Computed values

Experiment gives CdS (F-43m) a highest zone-centre phonon of 246 cm⁻¹ (film, 4.1 nm, 100 K, in situ resonant Raman). Within vdW-DF-C09, rock-salt cadmium monosulfide in #225 (+3% [001] uniaxial strain) (remark: without LO-TO splitting) is found to have an ω_max(Γ) of 169 cm-1.
Within rVV10, triclinic SeSnTe in #1 is found to have an average distance between Te and its 3 nearest neighbours of 3.107 Å.
tetragonal NbSi2Ti2 in #127 (+1.5% [110] uniaxial strain) was studied in HSE12s+SOC, where its volume per atom equals 15.2 Å³/atom.
Within BLYP, tetragonal AgBaGeZn2 in #107 (remark: doubtful: it includes the strain energy of another functional's geometry) is found to have a formation energy from the elements of -0.33 eV per atom.
In the lab, GeSe (gamma, hexagonal layered, P63mc) shows a highest zone-centre phonon of 269 cm⁻¹ (Raman spectroscopy). rhombohedral germanium(II) selenide in #166 was studied in rVV10 (remark: without LO-TO splitting), where its ω_max(Γ) equals 240 cm-1.
Within WC, rhombohedral InPd in #166 is found to have a volume per atom of 17.5 Å³/atom.
Within PBEsol+D3(BJ), MgHg4S4Se in R3m (-1.6% biaxial strain in the (0001) plane) is found to have a volume per atom of 24.8 Å³/atom.
Within r²SCAN, trigonal O8RbS2Sc in #164 is found to have a calculated direct gap Eg,dir of 4.772 eV.
When unstrained Rh3V (Pm-3m) is measured, the volume is 13.55 Å³/atom (diffraction). cubic Rh3V in #221 (-2.4% [001] uniaxial strain) was studied in HISS, where its volume per atom equals 13.0 Å³/atom.
trigonal CdHfN2 in #156 was studied in HSE06 (remark: without LO-TO splitting), where its ω_max(Γ) equals 673 cm-1.
monoclinic AsBiSTe2 in #10 was studied in r²SCAN+D3(BJ) (remark: without LO-TO splitting), where its ω_max(Γ) equals 245 cm-1.
tetragonal CuNiRu in #99 was studied in SevenNet-0 (machine-learned potential) (remark: without LO-TO splitting), where its ω_max(Γ) equals 273 cm-1.